[r²SCAN+rVV10] Lu6WO12 (R-3): volume = 13 Å³ per atom
[r2SCAN] Nd₃Cu₄Si₄ (Immm, No. 71): volume = 18 Å³ per atom
[r2SCAN] Os2Be2Al (P4/mbm): volume = 11 Å³ per atom
[r²SCANh] Li₇SbO₆ (R3, No. 146): volume = 9 Å³ per atom; vs measured: volume 9.05 Å³/atom (diffraction)
[B3LYP] ordered Ga₀.₅Al₀.₅P (P4̄m2, No. 115): volume = 21 Å³ per atom
[r2SCAN] Ca₂PO₃N (Pnma, No. 62): volume = 12 Å³ per atom
[r2SCAN] Ta₄CN (C2/m, No. 12): volume = 14 Å³ per atom
[PBEsol] L12 Ni₃Ge (Pm3̄m, No. 221): volume = 11 Å³ per atom
[HSE06] potassium molybdate (C2/m, No. 12): volume = 19 Å³ per atom; vs measured: volume 18.21 Å³/atom (diffraction)
[PBEsol] HfBe₂ (P6/mmm, No. 191): volume = 13 Å³ per atom
[r2SCAN] B2 AuCd (Pm3̄m, No. 221): volume = 19 Å³ per atom; vs measured: volume 18.30 Å³/atom (diffraction)
[HSEsol] stannite silver zinc tin sulfide: volume = 22 Å³ per atom
[HSE06] β-magnesium pyrophosphate: volume = 11 Å³ per atom; vs measured: volume 10.69 Å³/atom (diffraction)
[r2SCAN] CaPt₃B (P4mm, No. 99): volume = 16 Å³ per atom
[r2SCAN] Mn5As4 (Cmc21): volume = 17 Å³ per atom
[r²SCAN+rVV10] SrReN₃ (Pbcm, No. 57): volume = 15 Å³ per atom
[r²SCAN+U] monoclinic tungsten trioxide (P2₁/c, No. 14): volume = 13 Å³ per atom; vs measured: volume 13.24 Å³/atom (diffraction)
[r2SCAN] Sr₂CuIn₃ (Cm, No. 8): volume = 27 Å³ per atom
[r2SCAN] Ag2Au3Zn3 (Immm): volume = 16 Å³ per atom
[r2SCAN] Sc5GeSe5 (C2/m): volume = 22 Å³ per atom
[r2SCAN] UOsGa₃ (Pnma, No. 62): volume = 19 Å³ per atom
[r²SCAN+rVV10] Ag₂TeI₄ (C2/m, No. 12): volume = 37 Å³ per atom
[PBEsol] Mg₅Rh₂ (P6₃/mmc, No. 194): volume = 18 Å³ per atom; vs measured: volume 18.09 Å³/atom (diffraction)
[r²SCAN+rVV10] Cs2LiAlCl6 (P-3m1): volume = 26 Å³ per atom